When Pd (space group R-3m) is calculated with GFN1-xTB (tight binding), the cell volume per atom is 15.9 Å³ per atom. As measured, Pd (Fm-3m) has a volume of 14.71 Å³/atom (diffraction).
When ZrRh2Ag (space group P4/mmm) is calculated with HSE12s, the cell volume per atom is 15.8 Å³ per atom.
When HfNiSi (space group P4/nmm) is calculated with r²SCAN+rVV10, the cell volume per atom is 14.5 Å³ per atom.
We ran mBEEF on Hf3TiRh2 (space group P4mm) and found that its cell volume per atom is 17.3 Å³ per atom.
We ran HISS+SOC on Ag2Te2S (space group C2/m) and found that its cell volume per atom is 27.6 Å³ per atom.
We ran HSE06 on Sn2SiGe (space group Imm2) and found that its cell volume per atom is 27.8 Å³ per atom.
We ran r²SCAN+rVV10 on PbO (space group Pnma) (at 3 GPa) and found that its cell volume per atom is 17.3 Å³ per atom. When PbO (P4/nmm) at ambient pressure is measured, the volume is 19.83 Å³/atom (295 K, diffraction).
When MgZn4S3Te2 (space group Imm2) is calculated with HSE06, the cell volume per atom is 24.0 Å³ per atom.
We ran optB88-vdW on Hf2Sn (space group P6_3/mmc) and found that its cell volume per atom is 21.4 Å³ per atom.
When Zn2HgTe3 (space group I2_12_12_1) is calculated with Stillinger-Weber (force field), the cell volume per atom is 28.5 Å³ per atom.
We ran SOGGA11 on Rh2Ni4In2BC (space group I4/mmm) and found that its cell volume per atom is 13.1 Å³ per atom.
We ran HSE06 on CaIrSn (space group P4/nmm) (at 3 GPa) and found that its cell volume per atom is 22.2 Å³ per atom.